Computed values

Calculations on PbV<sub>2</sub>O<sub>6</sub> (lead metavanadate) (Pbcn) with r²SCAN yield a calculated minimum direct band gap of 2.12 eV. In experiments on PbV2O6 (Pnma), the band gap is 2.6 eV.
Calculations on FeSi<sub>16</sub>H<sub>12</sub> (P-1) with HSE06 yield a calculated minimum direct band gap of 2.43 eV.
Calculations on SrLaPTe (P4/nmm) with HSE06+D3 yield a calculated minimum direct band gap of 0.64 eV, a mass density of 5.25 g cm⁻³ and a formation energy with respect to competing phases of 104 meV/atom.
With HSE06, we obtain for HgMo3Te6 (R3m) a calculated minimum direct band gap of 1.35 eV and a calculated band gap including spin-orbit coupling of 1.08 eV.